anticotunnite lithia ((001)-plane biaxial strain: +1.2%) was studied in HSE, where its calculated lowest direct band-gap energy E_dir equals 7.379 eV.
H2SO4 (sulfuric acid) in C2/c, #15 (P = 3 GPa) was studied in LDA, where its lowest zone-center optical phonon frequency (negative if imaginary) equals 43.81 cm⁻¹.
KAuO2 (potassium aurate) in Cmcm, #63 was studied in r²SCAN, where its calculated lowest direct band-gap energy E_dir equals 2.337 eV.
ordered BaSr0.5Ca3.5Cd in I4mm, #107 was studied in PET-OMat-S (machine-learned potential), where its bulk elastic modulus equals 16 GPa.
BaHg2 in Imma was studied in GGA-PBEsol, where its volume equals 30 Å³/atom.
Ca4SbCl5 in Immm, #71 was studied in GGA-PBEsol (remark: doubtful), where its static dielectric constant ε0 equals 10.
SnRhCo2Y2 in C2/m, #12 was studied in r²SCAN (remark: doubtful: it relaxed to a cell whose proportions differ from the given one's by over 8%), where its lowest zone-center optical phonon frequency (negative if imaginary) equals 92.03 cm⁻¹.
Within GGA-PBEsol, Ti2TaW2N5 in P3m1 is found to have a resistivity ρ at 300 K of 50 uOhm cm.
Within r2SCAN+D3(BJ)-ATM, Rb6OTe2 in P-3m1 (on the lattice of Cs6OTe2) is found to have a calculated Eg of 1.6 eV.
Heusler AlCo2Ti in Fm-3m, #225 was studied in rVV10, where its volume equals 13 Å³/atom.
Within GGA-PBEsol, ordered Cs0.25Rb0.25Li0.5Br0.75Cl0.25 in Amm2, #38 is found to have an electron effective mass m* of 0.38 m_0.
Al5N4P in I-4m2, #119 was studied in HSE (remark: without LO-TO splitting), where its highest optical phonon frequency at Γ equals 783 cm⁻¹.
Ag2Ga2SeSTe2 in P1 was studied in MS-PBEl, where its hole effective mass (harmonic mean over directions) equals 0.174 m_0.
Within r2SCAN+D3(BJ), Sb2OSSe in C2/m, #12 is found to have a volume of 23 Å³/atom.
As measured, BaS2 (C2/c) has a volume of 29.04 Å³/atom (diffraction). BaS2 (barium disulfide) in Immm, #71 was studied in MACE-MPA-0+D3(BJ) (machine-learned potential), where its volume equals 30 Å³/atom.
Within vdW-DF, BaNi2P2 in I4/mmm is found to have a density of electronic states g(E) within roughly 0.2 eV on either side of the Fermi level of 0.768 states/eV per atom.
ordered Hf0.25Zr0.75O2 in P2/m, #10 was studied in r²SCAN, where its density equals 6.277 g/cm3, its nearest-neighbor distance averaged over all atoms equals 2.098 angstrom, its length of lattice vector a equals 4.860 angstrom, its b-axis length equals 3.248 angstrom, its lattice constant c equals 9.722 angstrom and its β (conventional cell) equals 90.06 °.
As measured, MgSiO3 (enstatite, Pbca) has a band gap of 8.8 eV (300 K, normal-incidence specular reflectance). MgSiO3 (magnesium metasilicate) in Ibam, #72 was studied in r²SCAN, where its calculated Eg equals 5.0 eV.
PdNi3 in I4/mmm, #139 was studied in SCAN, where its density of electronic states g(E) within roughly 0.2 eV on either side of the Fermi level equals 1.218 states/eV per atom, its mean carrier speed at the Fermi energy equals 2.845 10⁵ m/s, its spin polarization near EF equals -77.32 % and its largest local spin magnetic moment μ_spin equals 0.861 μB.
ordered Mg0.75Cd0.25Te in P-4m2, #115 was studied in PBE0-1/3 (remark: without LO-TO splitting), where its highest optical phonon frequency at Γ equals 287 cm⁻¹.
NbRh2Cu in Fm-3m was studied in r²SCAN, where its calculated Eg equals 0.0 eV.
RhBa in P6_3/mmc, #194 was studied in MACE-MPA-0 (machine-learned potential) (remark: without LO-TO splitting), where its highest optical phonon frequency at Γ equals 252 cm⁻¹.
AuPd2 in Fm-3m was studied in SevenNet-0 (machine-learned potential), where its volume equals 20 Å³/atom.
Within r²SCAN, BVO4 in I41/amd is found to have a density of 4.378 g/cm3, a nearest-neighbor distance averaged over all atoms of 1.537 angstrom, a length of lattice vector a of 5.971 angstrom, a lattice constant c of 5.350 angstrom and a mean bond length between the V site and its 8 nearest neighbours of 1.976 angstrom.
InLi2BS4 in I-4, #82 was studied in DD-r2SCANH, where its calculated lowest direct band-gap energy E_dir equals 4.835 eV.
TiSi3C4 in P3m1, #156 was studied in GAM, where its elastic constant C13 equals 67.63 GPa, its elastic constant C33 equals 449.6 GPa, its elastic constant C44 equals 67.29 GPa, its Poisson's ratio (Voigt–Reuss–Hill average) equals 0.247, its longitudinal acoustic velocity (polycrystalline average) equals 10.13 km/s and its isotropic aggregate VS equals 5.876 km/s.
Within PET-OMAD-S (machine-learned potential), HgCu2SiSe2Te2 in Fmm2, #42 is found to have a shear modulus (VRH average) of 20.44 GPa, an E_Hill of 54.92 GPa, a Poisson's ratio (Voigt–Reuss–Hill average) of 0.343, a longitudinal acoustic velocity (polycrystalline average) of 3.643 km/s, an isotropic aggregate VS of 1.779 km/s and an elastic-constant Debye temperature TD of 204.3 K.
When Ca2P2O7 (P41) is measured, the volume is 12.27 Å³/atom (diffraction). Within MACE-MPA-0+D3(BJ) (machine-learned potential), Ca2P2O7 (calcium diphosphate) in C2/m, #12 is found to have a volume of 13 Å³/atom.
Within GGA-PBEsol, CuPd5 in P-62m, #189 (remark: doubtful) is found to have a density of electronic states g(E) within roughly 0.2 eV on either side of the Fermi level of 1.856 states/eV per atom.
Within HSE, ordered PdNi2Zn0.5Cd2.5 in I4/mmm, #139 (P = 1.5 GPa) is found to have a density of electronic states g(E) within roughly 0.4 eV on either side of the Fermi level of 0.276 states/eV per atom.
CuTi4 in I4/m, #87 was studied in SOGGA, where its formation energy per atom equals 0.0 eV/atom.
SnCa3Se4 in P4/mmm, #123 (P = 2 GPa) was studied in HSE, where its calculated Eg equals 0.6 eV.